{"formula": "tetragonal CoNiPd2", "sg": "P4/mmm, tetragonal", "xc": "DFT-r2SCAN", "saturation magnetic polarisation Js [T]": 0.80, "P(EF) [%]": -79}
{"formula": "monoclinic Ca3GePt3", "sg": "C2/m, monoclinic", "xc": "DFT-r2SCAN", "width of the hyperbolic region [eV]": 0.00, "absorptive part ε2 of the interband dielectric function averaged from 800 to 2500 nm": 32}
{"formula": "orthorhombic Cu4HfTi", "sg": "Cmmm, orthorhombic", "xc": "DFT-r2SCAN", "Ti quadrupolar coupling constant CQ (absolute value) [MHz]": 20.7, "frequency of the uppermost Ti NQR line [MHz]": 4.43}
{"formula": "Ni5Zn2AlB2", "sg": "P4/mbm", "xc": "DFT-r2SCAN", "calculated energy band gap [eV]": 0.00}
{"formula": "monoclinic Li2Mg3PaSe6", "sg": "C2/m, monoclinic", "xc": "DFT-r2SCAN", "Bader volume averaged over Li sites [Å^3]": 4.0, "Bader volume averaged over Mg sites [Å^3]": 6.1, "Bader volume averaged over Pa sites [Å^3]": 20.8, "Bader volume averaged over Se sites [Å^3]": 35.6}
{"formula": "monoclinic Br4InRb2Tl", "sg": "P2/m, monoclinic", "xc": "r²SCAN + SOC", "valence-band spin-splitting energy [meV]": 0.00, "spin-splitting coefficient αVB [eV Å]": 0.00, "conduction-band spin splitting Δc [meV]": 0.00, "spin-splitting coefficient α for conduction electrons [eV Å]": 0.00}
{"formula": "orthorhombic Ca2NPd", "sg": "Cmcm, orthorhombic", "xc": "DFT-r2SCAN", "ε″ (interband, 3 eV)": 6.3, "ε″ (interband, 5 eV)": 3.1}
{"formula": "tetragonal Co2GdSi2", "sg": "I4/mmm, tetragonal", "xc": "DFT-r2SCAN", "number of 5d electrons per gadolinium atom in filled states": 2.4, "centroid of the occupied Gd 5d PDOS (EF = 0) [eV]": -3.07, "number of 4f electrons per gadolinium atom in filled states": 7.1, "centroid of the occupied Gd 4f PDOS (EF = 0) [eV]": -4.79, "number of 3d electrons per cobalt atom in filled states": 8.0, "centroid of the occupied Co 3d PDOS (EF = 0) [eV]": -2.13}
{"formula": "monoclinic As2La6S3Se", "sg": "C2/m, monoclinic", "xc": "r²SCAN+rVV10", "maximum ρλ over the transport axes [×10⁻¹⁶ Ω m²]": 22.6}
{"formula": "α-LAH", "sg": "P21/c, monoclinic", "experiment": "volume 11.47 Å³/atom (diffraction)", "xc": "DFT-r2SCAN", "cell volume per atom [Å3/atom]": 11.2}
{"formula": "tetragonal BHfRhRu2", "sg": "P4/mmm, tetragonal", "xc": "DFT-r2SCAN", "B quadrupolar coupling constant CQ (absolute value) [MHz]": 0.128, "frequency of the uppermost B NQR line [MHz]": 0.064}
{"formula": "rhombohedral PuS4Sc3", "sg": "R-3m, rhombohedral", "xc": "DFT-r2SCAN", "real part of the relative permittivity at 633 nm": -6.3, "imaginary part of the relative permittivity at 633 nm": 6.2}
{"formula": "tetragonal Ba2MgPt3Sb4", "sg": "P-4m2, tetragonal", "case": "Sb-121 Mossbauer data", "xc": "r²SCAN+rVV10", "average isomer shift relative to InSb [mm/s]": 0.49}
{"formula": "Cs2Co3S4", "sg": "P63/mmc", "xc": "DFT-r2SCAN", "calculated smallest direct gap [eV]": 1.45}
{"formula": "cubic Br15NiZr6", "sg": "Im-3m, cubic", "xc": "r²SCAN+rVV10", "EFG tensor eigenvalue Vzz for Ni [×10²¹ V/m²]": 0.00, "EFG tensor eigenvalue Vzz for Zr [×10²¹ V/m²]": -4.40, "(Vxx − Vyy)/Vzz at the Zr site": 0.00, "Zr quadrupolar coupling constant CQ (absolute value) [MHz]": 18.7, "frequency of the uppermost Zr NQR line [MHz]": 5.62}
{"formula": "tetragonal As2BaRuTa", "sg": "I-4m2, tetragonal", "xc": "DFT-r2SCAN", "bare Drude plasma energy [eV]": 2.92, "smallest principal Drude plasma energy ħω_p [eV]": 1.14, "energy of the lowest-lying plasmon [eV]": 12.01, "solar absorptance αs (opaque) [%]": 57, "visible light transmittance of a 10 nm film [%]": 37, "width of the hyperbolic region [eV]": 0.00}
{"formula": "orthorhombic CaGaGeLa", "sg": "Amm2, orthorhombic", "xc": "DFT-r2SCAN", "bare Drude plasma energy [eV]": 2.31, "smallest principal Drude plasma energy ħω_p [eV]": 2.09, "energy of the lowest-lying plasmon [eV]": 13.10, "solar absorptance αs (opaque) [%]": 53, "visible light transmittance of a 10 nm film [%]": 28, "width of the hyperbolic region [eV]": 0.00}
{"formula": "monoclinic F6H3NSb", "sg": "C2/c, monoclinic", "xc": "r²SCAN+rVV10 shifted to the HSE06 gap", "energy at which direct absorption first reaches 1 per micrometre [eV]": 7.69, "calculated optical absorption onset relative to Eg [eV]": 0.21, "energy at which direct absorption first reaches 10 per micrometre [eV]": 8.07, "direct contribution to the absorption coefficient at 589 nm [per μm]": 0.00, "ideal PCE at 0.5 μm absorber thickness (direct transitions only) [%]": 0.0}
{"formula": "orthorhombic Au14SbSn", "sg": "Amm2, orthorhombic", "xc": "DFT-r2SCAN", "maximum ρλ over the transport axes [×10⁻¹⁶ Ω m²]": 13.3}
{"formula": "tetragonal InMgPd14", "sg": "P4/mmm, tetragonal", "xc": "DFT-r2SCAN", "EFG tensor eigenvalue Vzz for Mg [×10²¹ V/m²]": -0.20, "(Vxx − Vyy)/Vzz at the Mg site": 0.00, "Mg quadrupolar coupling constant CQ (absolute value) [MHz]": 0.974, "frequency of the uppermost Mg NQR line [MHz]": 0.292, "EFG tensor eigenvalue Vzz for In [×10²¹ V/m²]": -0.51, "(Vxx − Vyy)/Vzz at the In site": 0.00}
{"formula": "LaPd2SnAs", "sg": "P4/nmm", "xc": "DFT-HSE06", "calculated energy band gap [eV]": 0.00}
{"formula": "monoclinic B2CoO6Sr2", "sg": "C2/m, monoclinic", "xc": "r²SCAN+U", "E(VB) − E(VB−1) in the spin channel of the valence-band maximum [eV]": 0.06}
{"formula": "tetragonal P3Ru4Y", "sg": "P4/mmm, tetragonal", "xc": "DFT-r2SCAN", "mean Bader charge on yttrium atoms [e]": 1.76, "mean Bader charge on ruthenium atoms [e]": -0.16, "mean Bader charge on phosphorus atoms [e]": -0.38}
{"formula": "monoclinic AuBr3I2Rb6", "sg": "C2/m, monoclinic", "xc": "r²SCAN+rVV10", "number of 4p electrons per bromine atom in filled states": 5.8, "Br 4p-band center vs. VBM (occupied states) [eV]": -1.47}